{"formula": "cubic ReO3", "sg": "Pm-3m", "case": "-2% biaxial strain in the (111) plane", "xc": "PBEsol", "V/N [A^3/atom]": 12.9, "lab value": "unstrained ReO3 (Pm-3m): volume = 13.02 Å³/atom (diffraction)"}
{"formula": "Li2ZrN2 (lithium zirconium nitride)", "sg": "P-3m1, #164", "case": "biaxially strained by -0.8% in the (0001) plane", "xc": "MACE-MPA-0 (machine-learned potential)", "V/N [A^3/atom]": 10.3}
{"formula": "TiSiC2", "sg": "P3m1, #156", "xc": "PET-MAD-S 1.6 (machine-learned potential)", "V/N [A^3/atom]": 11.7}
{"formula": "Cd4Te3S", "sg": "Cm", "xc": "PBEsol", "V/N [A^3/atom]": 31.7}
{"formula": "AlB2-type MgB2", "sg": "P6/mmm", "case": "-0.5% uniaxial strain along [11-20]", "xc": "RPBE", "V/N [A^3/atom]": 9.9, "lab value": "unstrained MgB2 (P6/mmm): volume = 9.68 Å³/atom (diffraction)"}
{"formula": "fluorite-type CoSi2", "sg": "Fm-3m", "case": "+2% uniaxial strain along [110]", "xc": "r2SCAN", "V/N [A^3/atom]": 12.6, "lab value": "unstrained CoSi2 (Fm-3m): volume = 12.87 Å³/atom (diffraction)"}
{"formula": "AuCu3-type In3Sc", "xc": "LDA", "V/N [A^3/atom]": 21.1, "lab value": "volume = 22.18 Å³/atom (diffraction)"}
{"formula": "ordered Cd0.5Zn0.5S", "sg": "P-4m2, #115", "xc": "PET-MAD-S 1.6 (machine-learned potential)", "V/N [A^3/atom]": 22.3}
{"formula": "beta-titanium", "xc": "PBEsol", "V/N [A^3/atom]": 16.5, "lab value": "volume = 17.68 Å³/atom (298 K, diffraction)"}
{"formula": "CsAu (cesium auride)", "sg": "Pm-3m, #221", "case": "uniaxial [001] strain of -2.4%", "xc": "PBE+D3(BJ)", "V/N [A^3/atom]": 38.0, "lab value": "unstrained CsAu (Pm-3m): volume = 38.60 Å³/atom (293 K, diffraction)"}
{"formula": "Bi2Mg2Ca", "sg": "P-3m1, #164", "case": "pressure: 1 GPa", "xc": "LDA", "V/N [A^3/atom]": 27.7, "lab value": "Bi2Mg2Ca (P-3m1) at ambient pressure: volume = 29.76 Å³/atom (diffraction)"}
{"formula": "Cr3Si-type OsNb3", "xc": "PBEsol", "V/N [A^3/atom]": 16.7, "lab value": "volume = 16.79 Å³/atom (diffraction)"}
{"formula": "β′-AgMg", "xc": "PBEsol", "V/N [A^3/atom]": 17.7, "lab value": "volume = 18.00 Å³/atom (diffraction)"}
{"formula": "zinc-blende cadmium sulfide", "sg": "F-43m, #216", "xc": "Stillinger-Weber (force field)", "V/N [A^3/atom]": 24.8, "lab value": "volume = 24.81 Å³/atom (diffraction)"}
{"formula": "bcc chromium", "xc": "PBEsol", "V/N [A^3/atom]": 11.1, "lab value": "volume = 11.99 Å³/atom (diffraction)"}
{"formula": "hcp thallium", "case": "pressure: 0.5 GPa", "xc": "PBEsol", "V/N [A^3/atom]": 28.1, "lab value": "Tl (P63/mmc) at ambient pressure: volume = 28.04 Å³/atom (5 K, diffraction)"}
{"formula": "InRhLi2", "sg": "F-43m, #216", "xc": "LDA", "V/N [A^3/atom]": 14.6}
{"formula": "pyrite-type ruthenium disulfide", "xc": "PET-OMat-S (machine-learned potential)", "V/N [A^3/atom]": 15.0, "lab value": "volume = 14.72 Å³/atom (diffraction)"}
{"formula": "MgBe2N2", "sg": "P-3m1", "case": "-0.5% uniaxial strain along [0001]", "xc": "TPSS", "V/N [A^3/atom]": 7.7, "lab value": "unstrained MgBe2N2 (P-3m1): volume = 7.70 Å³/atom (diffraction)"}
{"formula": "hexagonal close-packed osmium", "case": "pressure: 4.5 GPa", "xc": "r2SCAN", "V/N [A^3/atom]": 13.9, "lab value": "Os (P63/mmc) at ambient pressure: volume = 13.98 Å³/atom (diffraction)"}
{"formula": "Be", "sg": "P63/mmc", "case": "at 2.5 GPa", "xc": "r2SCAN", "V/N [A^3/atom]": 7.7, "lab value": "Be (P63/mmc) at ambient pressure: volume = 8.11 Å³/atom (diffraction)"}
{"formula": "Pb3CdF8", "sg": "Pm-3m, #221", "xc": "PET-OMAD-S (machine-learned potential)", "V/N [A^3/atom]": 16.0}
{"formula": "beta-tin", "case": "pressure: 4 GPa", "xc": "PBE", "V/N [A^3/atom]": 26.4, "lab value": "Sn (I41/amd) at ambient pressure: volume = 27.06 Å³/atom (298 K, diffraction)"}
{"formula": "TaRuAl2", "sg": "I-4m2", "xc": "PBEsol", "V/N [A^3/atom]": 15.0}
{"formula": "hexagonal diamond silicon", "sg": "P6_3/mmc, #194", "xc": "SCAN", "V/N [A^3/atom]": 20.0, "lab value": "Si (Fd-3m): volume = 20.02 Å³/atom (298 K, diffraction)"}
{"formula": "B1 magnesium sulfide", "case": "pressure: 15 GPa", "xc": "revTPSS", "V/N [A^3/atom]": 15.3, "lab value": "MgS (Fm-3m) at ambient pressure: volume = 17.61 Å³/atom (diffraction)"}
{"formula": "marcasite-type ruthenium diarsenide", "case": "biaxially strained by +1% in the (001) plane", "xc": "PBEsol", "V/N [A^3/atom]": 16.8, "lab value": "unstrained RuAs2 (Pnnm): volume = 16.61 Å³/atom (diffraction)"}
{"formula": "Li3As (lithium arsenide)", "sg": "P6_3/mmc, #194", "case": "uniaxial [0001] strain of +3%", "xc": "RPBE", "V/N [A^3/atom]": 17.5, "lab value": "unstrained Li3As (P63/mmc): volume = 16.27 Å³/atom (diffraction)"}
{"formula": "ZnO (zinc oxide)", "sg": "F-43m, #216", "case": "biaxially strained by +2% in the (001) plane", "xc": "PBEsol", "V/N [A^3/atom]": 11.9, "lab value": "unstrained ZnO (P63mc): volume = 11.90 Å³/atom (293 K, diffraction)"}
{"formula": "zinc-blende ZnS", "case": "biaxially strained by +0.8% in the (001) plane", "xc": "SevenNet-l3i5 (machine-learned potential)", "V/N [A^3/atom]": 20.4, "lab value": "unstrained ZnS (F-43m): volume = 19.09 Å³/atom (diffraction)"}
{"formula": "rock-salt LaS", "sg": "Fm-3m", "xc": "SCAN", "V/N [A^3/atom]": 25.3, "lab value": "volume = 25.08 Å³/atom (diffraction)"}
{"formula": "AlB2-type TiB2", "sg": "P6/mmm", "case": "-1% biaxial strain in the (0001) plane", "xc": "PBEsol", "V/N [A^3/atom]": 8.2, "lab value": "unstrained TiB2 (P6/mmm): volume = 8.59 Å³/atom (diffraction)"}